Formula  Space group  System  Theory  Result  observed
WNiB (201) surface  C2/m  no spin  r2SCAN  workfunction 5.14 eV  -
K₅SnO₃  C2/m  -  r2SCAN+rVV10  average volume per atom 27.0 A^3/atom  -
HfAs₂O₇  P2₁  -  r2SCAN  magnetic moment per atom 0.00 μ_B/atom  -
Ba2H2Te  I4/mmm  -  HSE06  computed Eg 2.46 eV  -
Sr3V2O8  R-3m  -  r2SCAN  average volume per atom 14.1 A^3/atom  volume = 14.10 Å³/atom (diffraction)
AuCrO₂ (01-12) surface  R-3m  -  the study of adsorption in HSE06+D4 (starting from r2SCAN's structures)  energy of adsorption of H₂O from the D4-corrected HSE06 hybrid functional -1.02 eV; energy of adsorption of NH₃ from the D4-corrected HSE06 hybrid functional -1.38 eV; adsorption energy of H₂O relative to that of NH₃ at the HSE06-D4 level 0.36 eV  -
Sc₂CoGe₆  Cmce  -  r2SCAN  average volume per atom 17.4 A^3/atom  -
Y₂ZnSe₄  P6₃mc  neutral vacancy on the Se sublattice, Se-rich  r2SCAN+rVV10  formation enthalpy 3.84 eV  -
Mg₃B₂N₄  P4₂/nnm  Zn substitutional on Mg  r2SCAN, against HSE06's band edges  donor transition level below the conduction band minimum 3.10 eV; distance of the deepest charge transition level from the closer band edge 0.55 eV  -
CuMn14Se14At  I-4  -  r2SCAN  compression modulus 51 GPa  -
NaBiTeS  P4/nmm  -  r2SCAN+rVV10  mass density 5.39 g cm⁻³; E_hull (compound itself excluded from the hull) 158 meV atom⁻¹; atomisation energy per atom 2.93 eV/atom  -
Li₈Th₃HfTe₁₂ (001) surface  C2  slab: large  the study of adsorption in HSE06+D4 (starting from r2SCAN's structures)  energy of adsorption of CO from the D4-corrected HSE06 hybrid functional -0.94 eV  -
Li10Lu10O19  C2  -  r2SCAN  rigidity modulus 62 GPa; modulus of elasticity in tension 156 GPa  -
Na₂HfO₃  C2/m  -  r2SCAN+rVV10  magnetic moment per atom 0.00 μ_B/atom  -
Li₇CuGa₈Te₁₆  P-4  H interstitial defect  r2SCAN, against HSE06's band edges  donor transition level below the conduction band minimum 1.03 eV; acceptor level position above Ev 1.09 eV; distance of the deepest charge transition level from the closer band edge 1.03 eV; ΔE_form(H_i, q = +1) at the VBM 0.80 eV  -
LiSiSe₂  P-1  -  r2SCAN  magnetic moment per atom 0.00 μ_B/atom  -